Experimentally, ScAs (Fm-3m) has a cohesive energy of 945 kJ/mol (heats of formation). According to r2SCAN+rVV10, rock-salt ScAs in Fm-3m has a D_calc of 4.90 g/cm³, an energy of cohesion of 5.25 eV atom⁻¹ and an electronic DOS g(EF) of 0.11 per eV per atom. Experimentally, Cu2WS4 (I-42m) has a band gap of 2.1 eV (powder, diffuse reflectance). At the HSE06+D3 level, I-Cu2WS4 shows a calculated energy band gap of 2.3 eV. At the PBEsol level, SiO2: α-quartz with 1 F, 2 Ge and 2 O added, and 2 Si removed, in charge state −1, structure 0da244 shows a net change in energy since the start of -1.35 eV. According to r2SCAN+rVV10, PbCd2TiO6 in R3 has a D_calc of 7.51 g/cm³, a decomposition energy (negative if stable) of 32 meV atom⁻¹ and an energy of cohesion of 4.63 eV atom⁻¹. At the r2SCAN level, Mg3NiPd2 in Cmmm shows an E_f of -0.5 eV atom⁻¹. At the HSE06 level, ZnGa2ZrN4 in P3m1 shows a calculated direct gap Eg^dir of 3.29 eV, a D_calc of 6.18 g/cm³ and a decomposition energy (negative if stable) of 16 meV atom⁻¹. According to r2SCAN, Hf2CO2 in P-3m1 has a net magnetic moment μ of 0.0 μB/atom. According to r2SCAN, Zr3Si5-contacted silicon with 1/3 B occupancy of plane 2 at a doping level of 3×10²⁰/cm³ has a ΦBn of 0.318 eV, a Fermi level depth in the slab's bands of 0.00 eV and a log10 specific contact resistivity, p-type of -8.62 Ω cm². At the B3LYP-D3(BJ) saddle energies with OrbMol vibrations in Eyring rates level, HF + CF₃COOH (T = 240 °C, p = 10000 Pa) (remark: the pressure is the additive's, beside 1,000 Pa of HF) shows a share of the nitride etch rate (ER) from the helper molecule of 0.98, a common logarithm of the nitride etching rate in nanometres per minute of -1.20 and a log10 selectivity towards nitride of 4.70. At the r2SCAN level, the (102) BaIrB2 surface in Amm2 shows a surface energy γ of 1.0 J m⁻². In experiments on Na4SnS4 (P-421c), the density is 2.637 g/cm³ (tetragonal, calculated from the measured cell, X-ray). According to r2SCAN, Na4SnS4 in P-421c has a D_calc of 2.64 g/cm³, a decomposition energy (negative if stable) of -32 meV atom⁻¹ and an energy of cohesion of 3.30 eV atom⁻¹. At the r2SCAN+rVV10 level, Cs6S11 in Cm shows a volume of 33 Å3/atom.